| Formula | Space group | Case | lab value | Theory | Remark | Result |
|---|---|---|---|---|---|---|
| NaLaTe₂ | R3m, rhombohedral | - | - | MS2 | doubtful: it includes the strain energy of another functional's geometry | E_form -1.42 eV atom⁻¹ |
| RhIn2 | Fm-3m | - | - | r²SCAN-L | doubtful | density of states N(E) averaged over approximately E_F ± 0.2 eV 0.530 states/eV per atom |
| NbRhCo₄ | F-43m, cubic | - | - | WC | - | magnetic moment per atom 0.90 μB/atom |
| ordered Sr₀.₅Ca₀.₅Ge | Amm2, orthorhombic | - | - | MACE-MPA-0 (machine-learned potential) | - | volume per atom 27.2 Å³ per atom |
| BiSbSTeSe | Cm, monoclinic | biaxially strained by +2% in the (100) plane | - | r²SCAN+D3(BJ) | - | total energy per atom referenced to zero strain 5.119 meV per atom; ⟨σ_∥⟩ (tension positive) 1.325 GPa |
| ordered InAs₀.₈P₀.₂ | Imm2, orthorhombic | - | - | GFN1-xTB (tight binding) | - | compression modulus 55 GPa |
| SrCaFe4Ge4 | Cmmm | - | - | PBEsol | - | polycrystalline longitudinal elastic wave velocity v_l 5.057 km/s; polycrystalline shear wave velocity 2.783 km/s; Debye temperature from elastic wave velocities 362.8 K |
| K₂Se₂P₂TeS | P1, triclinic | - | - | PBEsol | - | nearest-neighbor distance averaged over Te atoms 2.441 Å |
| RbBeBr₃ | Cmc2₁, orthorhombic | - | - | r2SCAN | - | E_form -1.64 eV atom⁻¹ |
| Cs3SO4Cl | P-43m | - | - | HSE06 | - | lowest zone-centre optic mode frequency (negative when imaginary) -27.30 cm-1 |
| RbMg₄Bi₃ | P4/mmm, tetragonal | - | - | PBEsol | - | hole effective mass (harmonic mean over directions) 0.372 m_e; polycrystalline shear modulus in the Voigt-Reuss-Hill approximation 10.53 GPa; Young's modulus (Voigt–Reuss–Hill average) 27.24 GPa; single-crystal elastic constant C11 55.36 GPa; single-crystal elastic constant C12 8.66 GPa |
| VMoSi₂C₄ | P3m1, trigonal | under 4 GPa | - | r2SCAN | - | density of states N(E) averaged over approximately E_F ± 0.2 eV 0.423 states/eV per atom |
| ordered W₀.₅Mo₀.₅S₂ | P-6m2, hexagonal | [11-20] axis strained uniaxially by -3% | unstrained W0.5Mo0.5S2 (alloy, 2H, P63/mmc): smallest direct gap = 1.94 eV (80 K, reflectance spectroscopy) | r²SCAN+rVV10 | - | calculated lowest direct band-gap energy E_dir 1.739 eV |
| Sc2RuPd | Fm-3m | - | - | HSE12 | - | calculated bandgap energy 0.00 eV |
| Sb2ScAlO6 | R3m | - | - | LDA | - | compression modulus 110 GPa |
| KAgZrF₆ | P312, trigonal | under 10 GPa | - | PBEsol | - | volume per atom 14.3 Å³ per atom |